First-principles data

Zr3HfS8, isolated sheet; N12-SX; computed maximum bandgap in the neighbourhood of the Fermi energy: 2.102 eV; computed E_LUMO − E_HOMO: 2.102 eV
TiTaNb2Co8 [P-4m2]; LDA (remark: doubtful); maximum site-projected spin moment: 0.003 μ_B
GaPt5Mg [P4/mmm, tetragonal], As-on-Ga substitution (AsGa), 1/4 substitution; PBEsol; substitution energy: -0.18 eV
CoSb2-type RhP2, (100) surface, 10.6 Å thick; SCAN+rVV10; computed band gap E_g: 0.15 eV [experiment: bulk RhP2 (P21/c): optical gap = 1.0 eV (300 K, direct, approximate)]
Ni2ScB2C [I4/mmm, tetragonal], (100) surface, 8.4 Å thick; PBEsol; vacuum work function: 4.46 eV
NbYO4 [P2/c, monoclinic], neutral antisite Nb on the Y sublattice (NbY), 24-atom host supercell, chemical potentials taken from the elemental phases; HSE06; formation enthalpy: 5.21 eV
Co8Rh5Ir [C2, monoclinic]; r2SCAN (remark: doubtful); formation energy from the elements: 0.03 eV per atom
beta1-AlCu3 [Fm-3m, cubic], Au-on-Al substitution (AuAl), 1/8 substitution; r2SCAN; unit-cell parameter a: 5.804 Å; average bond length at the dopant site (8 nearest neighbors): 2.573 Å; relative change in mean atomic volume: 1.156 %
GaIn3PAs3 [P3m1, trigonal], Te-on-As substitution (TeAs) (next to 3 Ga and 1 In), 1/12 substitution; PBEsol; computed E_LUMO − E_HOMO: 0.000 eV
Ti3Sc [Pmmn, orthorhombic], (001) surface, 15.7 Å thick; HSE06; computed band gap E_g: 0.00 eV
Ga3Nb5 [I4/mcm, tetragonal], (101) surface, 9.0 Å thick; PBEsol; vacuum work function: 4.15 eV
CdHg3Te4 [R3m], (11-20) surface, 6.9 Å film; r2SCAN+D3(BJ)-ATM; CBM depth below vacuum: 4.00 eV
Li2ZnGeS4 [Fmm2]; r2SCAN; average volume per atom: 19.7 Å³ per atom [experiment: Li2ZnGeS4 (Pc): volume = 19.84 Å³/atom (296 K, diffraction)]
NbTi4N4 [I4/m, tetragonal], (100) surface, 6.7 Å thick; HSE06 (remark: doubtful: it includes the strain energy of another functional's geometry); E_surf: 2.42 J m⁻²
NbGa [I41/amd], (110) surface, 7.7 Å film; r2SCAN; vacuum work function: 4.60 eV
RhTi2Si2 [P4/mbm, tetragonal]; PBEsol; bulk modulus B_0: 183 GPa